Compound	Symmetry	System	Functional	Remark	Result	observed
CaGa4	Fmmm	-	DFT (PBE)	-	DOS within ~0.4 eV of E_F 0.254 states/eV per atom	-
NbTaN₂	P6̄m2	2:2 superlattice	DFT (r2SCAN)	-	DOS within ~0.4 eV of E_F 0.072 states/eV per atom	-
SrPd2P2	Fmmm	-	DFT-LDA	-	DOS within ~0.4 eV of E_F 0.380 states/eV per atom	-
CrV₃	Fm3̄m	-	DFT-LDA	-	DOS within ~0.4 eV of E_F 1.217 states/eV per atom	-
fcc calcium	-	-	DFT-LDA	-	DOS within ~0.4 eV of E_F 1.229 states/eV per atom; Hill shear modulus 7.70 GPa; Young's modulus E in the Hill approximation 20.35 GPa; C11 23.79 GPa; C12 16.65 GPa; C44 12.80 GPa	shear modulus = 7.85 GPa (0 K), Young's modulus = 20.59 GPa, C11 = 22.8 GPa (single crystal), C12 = 18.2 GPa, C44 = 16 GPa
germanium (Ge)	-	-	DFT (PBEsol)	-	DOS within ~0.4 eV of E_F 0.039 states/eV per atom; Hill shear modulus 47.94 GPa; Young's modulus E in the Hill approximation 116.3 GPa; C11 115.0 GPa; C12 43.61 GPa; C44 58.43 GPa	shear modulus = 56.46 GPa, Young's modulus = 133 GPa (single crystal, 298 K, whisker, along its axis), C11 = 129 GPa (single crystal, 300 K), C12 = 48 GPa (single crystal, 300 K), C44 = 67.1 GPa (diamond structure)
HgY	Pm3̄m	-	DFT-LDA	-	DOS within ~0.4 eV of E_F 0.970 states/eV per atom	-
PbAl	P4/mmm	-	rSCAN	doubtful	DOS within ~0.4 eV of E_F 0.520 states/eV per atom	-
Au	Im-3m	-	DFT (PBEsol)	-	DOS within ~0.4 eV of E_F 0.305 states/eV per atom; highest Γ-point phonon frequency of the simulation cell 154.6 cm⁻¹	-
Al₂NiCo	P4/mmm	-	DFT (PBE)	-	DOS within ~0.4 eV of E_F 0.578 states/eV per atom; DOS spin polarization near E_F 0.71 %; maximum atom-resolved spin moment 0.233 μB	-
hcp aluminum	-	-	DFT (PBE)	-	DOS within ~0.4 eV of E_F 0.416 states/eV per atom	-
WMo₃	Fm3̄m	-	LAK	-	DOS within ~0.4 eV of E_F 0.505 states/eV per atom; mixing energy relative to Mo and W in the Im3̄m structure -4.230 meV/atom	-